Calculated properties

- RhBO3 [R-3c]: B3LYP average volume per atom 9.2 Å^3/atom
- calcium yttrium manganese oxide (CaY₆Mn₅O₁₈) [P2₁, No. 4]: r2SCAN+U average volume per atom 11.6 Å^3/atom
- LiAlSi₂N₄ [Pmn2₁, No. 31]: r2SCAN average volume per atom 9.7 Å^3/atom
- barium hafnium selenide (BaHfSe₃) [Pnma, No. 62]: r2SCAN average volume per atom 27.6 Å^3/atom
- La₂₄OTe₄₅I [Cm, No. 8]: r2SCAN average volume per atom 32.9 Å^3/atom
- RhIr(CN)₄ [I4/m, No. 87]: r2SCAN+rVV10 average volume per atom 14.4 Å^3/atom
- PbSn₃(SO₄)₄F₈ [P1, No. 1]: r2SCAN+rVV10 average volume per atom 12.1 Å^3/atom
- calcium europium manganese nitride (Ca₅EuMn₂N₆) [Pm, No. 6]: r2SCAN average volume per atom 16.1 Å^3/atom
- Nb₃I₆F [Cmce, No. 64]: r2SCAN+rVV10 average volume per atom 33.9 Å^3/atom
- manganese scandium tantalum oxide (Mn₂ScTaO₆) [R3, No. 146]: r2SCAN+U average volume per atom 11.8 Å^3/atom
- MgAl2Te4 [R-3m]: HSE06+D3 average volume per atom 29.2 Å^3/atom
- FeSi₆P₄ [P1, No. 1]: r2SCAN average volume per atom 16.6 Å^3/atom
- Ge₃F₈ [P2₁/c, No. 14]: r2SCAN+rVV10 average volume per atom 13.0 Å^3/atom
- Ba2HgTe2 [P4/nmm]: r2SCAN+rVV10 average volume per atom 39.3 Å^3/atom
- intermetallic Fe₂CoRu [F4̄3m, No. 216]: r2SCAN average volume per atom 12.4 Å^3/atom
- lanthanum vanadium oxide (La₅V₂O₁₂) [C2, No. 5]: r2SCAN+U average volume per atom 15.1 Å^3/atom
- Mg₈MoSn₇Sb₁₅I [P1, No. 1]: r2SCAN+rVV10 average volume per atom 34.4 Å^3/atom
- intermetallic FeGa₃ [P4₂/mnm, No. 136]: r2SCAN+rVV10 average volume per atom 15.4 Å^3/atom [experiment: volume 16.07 Å³/atom (diffraction)]
- Si₁₂C₁₁ [C222, No. 21]: r2SCAN average volume per atom 10.8 Å^3/atom
- niobium sulfide (Nb₂S) [P4/nmm, No. 129]: PBEsol average volume per atom 16.5 Å^3/atom
- gadolinium scandium aluminum oxide (Gd₃Sc₂Al₃O₁₂) [Ia3̄d, No. 230]: r2SCAN+rVV10 average volume per atom 11.9 Å^3/atom
- manganese zinc carbide (Mn₁₀Zn₂C₅) [C2/m, No. 12]: r2SCAN average volume per atom 11.0 Å^3/atom
- Cu2CdGeSe2S2 [C2]: r2SCAN+rVV10 average volume per atom 21.1 Å^3/atom
- NaZr₇Si₇Te₇ [Fmmm, No. 69]: r2SCAN average volume per atom 25.1 Å^3/atom
- RbNbOBr₄ [C2, No. 5]: r2SCAN+rVV10 average volume per atom 28.1 Å^3/atom
- Zn₄PS₂I [I4̄, No. 82]: HSE06 average volume per atom 22.6 Å^3/atom
- magnesium cadmium zinc telluride (Mg₂CdZnTe₄) [P4̄2m, No. 111]: r2SCAN+rVV10 average volume per atom 32.3 Å^3/atom
- MoSi2-type FeAl₂: r2SCAN average volume per atom 12.6 Å^3/atom
- Rb₂BeSiS₄ [C2/c, No. 15]: r2SCAN average volume per atom 24.1 Å^3/atom
- Ra₃SiO₅ [I4/mcm, No. 140]: r2SCAN average volume per atom 18.1 Å^3/atom
- MgBeAl₂Si₂N₆ [Pc, No. 7]: r2SCAN average volume per atom 9.8 Å^3/atom
- KSc8Ta4C8Cl8 [R-3m]: r2SCAN average volume per atom 17.5 Å^3/atom